DFT results

CuP2BiSe6 in R-3 was studied in HSE06+D3, where its calculated minimum direct band gap equals 2.348 eV. In the lab, CuP2BiSe6 (P-31c) shows a band gap of 1.2 eV (powder, 295 K, diffuse reflectance).
CsCdInP2 in C2/m was studied in HSE06 hybrid DFT, where its calculated minimum direct band gap equals 1.257 eV.
The (110) surface of rock-salt SnSe in Fm-3m (12.6 Å film) was studied in DFT-LDA, where its calculated minimum direct band gap equals 0.368 eV. In experiments on bulk SnSe (orthorhombic (GeS-type, Pnma)), the smallest direct gap is 1.07 eV (single crystal, 20 K, photoreflectance).
monoclinic InBi2O4F in C2/m, No. 12 was studied in HSE06 hybrid DFT, where its calculated minimum direct band gap equals 3.506 eV.
Within vdW-DF3-opt1, a (001) slab of orthorhombic PtSrH4 in Immm, No. 71 (7.0 Å film) is found to have a calculated minimum direct band gap of 2.093 eV.
Within HSE06 hybrid DFT, the (010) surface of Cd3Zn2Te5 in Cm (4.5 Å film) is found to have a calculated minimum direct band gap of 2.894 eV. In the lab, Zn0.40Cd0.60Te (alloy, F-43m) shows a band gap of 1.84 eV (film, 4.5 K, exciton photoluminescence plus binding energy).
Within rVV10, a nanosheet of hexagonal PtTe2 in P6_3mc, No. 186 (1 layer) is found to have a calculated minimum direct band gap of 1.081 eV. Measurements on PtTe2 (1T monolayer, P-3m1) find a band gap of 0.51 eV (monolayer, film, scanning tunneling spectroscopy).
Within N12-SX, the (100) surface of Mg2SnSiP4 in I-4 (8.7 Å film) is found to have a calculated minimum direct band gap of 1.668 eV.
MgGaAs in C2 was studied in DFT (PBEsol) (remark: doubtful: the gap is so narrow that the bands may be crossed or inverted), where its calculated minimum direct band gap equals 0.204 eV.
Within HSE06 hybrid DFT, HfFe4Ge6 in I-42m is found to have a calculated minimum direct band gap of 0.892 eV.
Within HSE06 hybrid DFT, the (100) surface of Rb2MgCl2I2 in I4/mmm (7.6 Å film) is found to have a calculated minimum direct band gap of 3.968 eV.
The (11-20) surface of RbHgBiBr6 in P312 (11.0 Å film) was studied in HSE06 hybrid DFT, where its calculated minimum direct band gap equals 3.939 eV.